Calculated properties

Compound	Space group	Case	Functional	Remark	Calculated energy gap [eV]	measured
ordered Ga₀.₅Al₀.₅N	R3̄m	-	BLYP	-	1.65	-
rock salt CaSe	Fm3̄m	-	HSE06@PBE	-	3.07	band gap = 3.85 eV
zinc-blende GaAs	F-43m	+3% biaxial strain in the (111) plane	HSE06@PBE	doubtful: the step to a band edge, which was taken from another method's bands, may not hold here	0.00	unstrained GaAs (cubic, F-43m): band gap = 1.42 eV (direct)
SnGaSrH	P3m1	+4.5% axial strain in the [0001] direction	PBEsol	-	0.31	-
2H-SiC	P6₃mc	ε_biax = +4.5% in the (101̄0) plane, all other strains zero	PBE	-	2.06	unstrained SiC (2H, P63mc): band gap = 3.3 eV (indirect)
fluorite-type NbH2	Fm-3m	+2.4% uniaxial strain along [001], other dimensions held	RPBE	-	0.00	-
rocksaline MoMgN₂	-	ε_biax = +2% in the (0001) plane, all other strains zero	HSE06@PBE	-	0.99	-
Al₂CuCo	Fm3̄m	-	r²SCAN	-	0.00	-
alpha-B₆O	-	-	r²SCAN	-	2.14	-
Al₂Ru₃Ti	P3̄m1	-	PBE	-	0.00	-
Au₃CsS₂	P3̄m1	-	HSE06@PBE	-	2.73	-
half-Heusler CdLiAs	F4̄3m	-	LDA	-	0.00	-
AlN	-	biaxially strained by -1% in the (0001) plane	PBE	-	4.26	unstrained AlN (2H, P63mc): band gap = 6.2 eV (direct)
Ba2NBr	R-3m	on the lattice of Ba2NCl	HSE06@PBE	-	1.85	-
Cu₂SrSi₂	I4/mmm	-	PBEsol	-	0.00	-
PtZrGe	F4̄3m	-3% axial strain along [110] at fixed cross-section	HSE06@PBE	-	1.28	-
rutile SnO₂	P4₂/mnm	ε_biax = -3% in the (001) plane, all other strains zero	GW (G0W0@PBE)	-	3.18	SnO2 (P42/mnm): band gap = 3.6 eV (n-type)
B1 BaS	-	biaxially strained by +1.6% in the (001) plane	HSE06	-	3.12	unstrained BaS (rock salt, Fm-3m): band gap = 3.8 eV
BaLiSb	P6₃/mmc	-	HSE06@PBE	-	1.13	-
rhombohedral GeTe	-	biaxially strained by -2.4% in the (0001) plane	LDA	doubtful: the gap is so narrow that the bands may be crossed or inverted	0.07	unstrained GeTe (distorted rock salt, R3m): band gap = 0.6 eV
InCuAu₂	P3m1	-	r²SCAN	-	0.00	-
Al₂GaP₂As	I4̄m2	-	LDA	-	1.36	-
Al3BN2P2	P-4m2	-	HSE06	-	1.13	-
delafossite GaCuO₂	-	+3.6% axial strain along [0001] at fixed cross-section	LDA	-	0.61	unstrained GaCuO2 (R-3m): band gap = 2.55 eV (powder, optical absorption)
Au₂S	Pn3̄m	biaxially strained by -1% in the (001) plane	HSE06@PBE	-	2.57	-
ordered Mg₀.₅Hg₀.₅S	P4̄m2	same cell size and shape as CdHgS₂	revPBE+D3(BJ)	-	1.20	-
delafossite LaCuO2	R-3m	at 8 GPa	PBE	-	2.48	-
Ta₂Nb	P3̄m1	same cell size and shape as NbMo₂	r²SCAN	-	0.00	-
GaSrSiH	P3m1	-	HSE06	-	0.82	-
KLiTe	P4/nmm	at 1 GPa	r²SCANh	-	3.92	-
PtS	P42/mmc	+1% uniaxial strain along [001]	GFN1-xTB (tight binding)	doubtful: it relaxed to a cell whose proportions differ from the given one's by over 8%	0.00	unstrained PtS (tetragonal, B17, P42/mmc): optical gap = 0.8 eV (polycrystal)
Al₂GaScN₄	P4̄2m	-	HSE06	-	4.35	-